Simulation summary

Crystal	Symmetry	System	measured	Theory	Remark	Result
Ag2CdSiS4	I-42m	(100) surface, 5.5 Å film	bulk Ag2CdSiS4 (Pmn21): band gap 2.56 eV (powder, diffuse reflectance)	HSE12	-	calculated smallest direct gap 3.815 eV
Ba2HgO2Br2	C2/m	S substituting for Br, 1 in 8	-	r²SCAN	-	net spin moment of the cell 1 μB; largest spin moment on one atom 0.724 μB
monoclinic Y2Rh2In	C2/m, #12	La-on-Y substitution, 1 out of 12	-	r²SCAN	-	lattice constant a 9.351 Å; lattice constant b 5.898 Å; lattice constant c 4.410 Å; mean distance from the doped site to its 15 nearest neighbours 3.357 Å; change in volume per atom 0.864 %
LaWB4	Cmmm	-	-	MS0	-	calculated band gap 0.00 eV
Ru(10-11)	-	10.2 Å thin film	Ru (hcp, P63/mmc): work function 4.71 eV (298 K)	HSE	-	work function 4.98 eV
ScPt2In	P4/mmm	(110) surface, 12.1 Å film	-	DFT-LDA	doubtful	density of states within about 0.2 eV of the Fermi level 0.468 states/eV per atom
rhombohedral Ti3Ni4	R-3, #148	Rh-on-Ni substitution (14-fold site), 1 out of 16	-	r2SCAN+rVV10	-	density of states within about 0.4 eV of the Fermi level 0.740 states/eV per atom
monoclinic CsVAs2S7	C2, #5	-	-	GGA-PBEsol	-	formation energy -0.44 eV per atom
tetragonal Y2O2Te	I4/mmm, #139	neutral missing Te atom, supercell of 25 atoms	-	DD-RSH-CAM	-	calculated widest gap near the Fermi level 2.178 eV
rhombohedral MgAgCl3(10-11)	R-3, #148	10.7 Å thin film	-	DFT-LDA	doubtful: it includes the strain energy of another functional's geometry	surface energy 0.38 J/m²
Ba2PtZn3Ga4	P-4m2	-	-	r²SCAN	-	lattice constant a 4.504 Å; lattice constant c 10.73 Å
Al3GaSe3S2	Cm	-	-	GGA-PBEsol	-	formation energy -0.71 eV per atom